Compound	Space group	Case	Theory	Remark	Result	expt.
zirconium(IV) nitride	I41/amd, tetragonal	neutral Zr-site vacancy (6-fold site), N-rich case, periodic cell with 28 atoms	DFT (PBE)	-	ΔEf 7.3 eV	-
CoPtSi2(100) surface	Pmn21, orthorhombic	film 6.8 angstroms in thickness	DFT (PBEsol)	-	WF 4.9 eV	-
titanium monosilicide(110) surface	Fm-3m, cubic	film 7.2 angstroms in thickness	SevenNet-0 (machine-learned potential)	-	surface energy γ 1.6 J/m^2	-
zincblende aluminum nitride	-	-	MEAM (force field)	-	average volume per atom 10 Å3/atom	AlN (P63mc): volume 10.43 Å³/atom (diffraction)
PtPdTe4	C2/m	(010) surface, 6.1 Å film	DFT (PBEsol)	doubtful	N(E) within ~0.2 eV of EF 0.393 states/eV per atom	-
Ca2GaSb	Amm2	(010) surface, 4.6 Å film	DFT (PBEsol)	-	N(E) within ~0.2 eV of EF 0.963 states/eV per atom	-
ordered Mg0.2Zn0.8O(100) surface	I-4, tetragonal	film 3.6 angstroms in thickness	DFT (PBE)	doubtful: it includes the strain energy of another functional's geometry	surface energy γ 2.0 J/m^2	-
Sr4HfTiZr2O12	P4/m, tetragonal	-	DFT (PBEsol)	-	largest normal-mode wavenumber at the simulation cell's Brillouin-zone center 827.9 cm⁻¹	-
SnSeS	-	2D sheet	DFT-LDA	-	a-axis length 3.693 angstrom; average distance from each atom to its closest neighbor 2.600 angstrom; geometric thickness (center to center of the outermost atoms) 3.218 angstrom; mean S–neighbor distance (3 nearest neighbors) 2.571 angstrom; mean Se–neighbor distance (3 nearest neighbors) 2.671 angstrom	-
Bi4S3Te3	Cm	sheet, 2 layers	PBE+D3(BJ)	-	calculated direct gap Eg,dir 0.393 eV	bulk Bi2Te1.5S1.5 (alloy, R-3m): band gap 0.2 eV (ARPES at 10-80 K)
Ta2NbC3	I4/mmm, tetragonal	neutral C self-interstitial, supercell of 30 atoms	revPBE	-	N(E) within ~0.4 eV of EF 0.330 states/eV per atom	-
zirconium ditelluride	P-3m1, trigonal	2D sheet, 1L nanosheet	DFT-LDA	-	WF 5.1 eV	-
NbWS4	Pm, monoclinic	2D sheet, 1L nanosheet	PBE+D3(BJ)	-	average distance from each atom to its closest neighbor 2.423 angstrom; geometric thickness (center to center of the outermost atoms) 3.159 angstrom; a-axis length 3.244 angstrom; length of lattice vector b 5.631 angstrom	-
Hf2CN	P4/mmm, tetragonal	-	DFT (PBE)	-	average volume per atom 12 Å3/atom	-
MgZn5Se3Te3	P3m1, trigonal	neutral Mg-on-Te antisite (next to 3 Mg and 1 Zn), relative to the pure elements, supercell of 36 atoms	DFT (PBEsol)	-	ΔEf 3.6 eV	-
CeS	Fm-3m	(110) surface, 11.9 Å film	DFT (PBEsol)	-	WF 2.4 eV	CeS (phase not stated): work function 3.95 eV (1700 K, thermionic emission)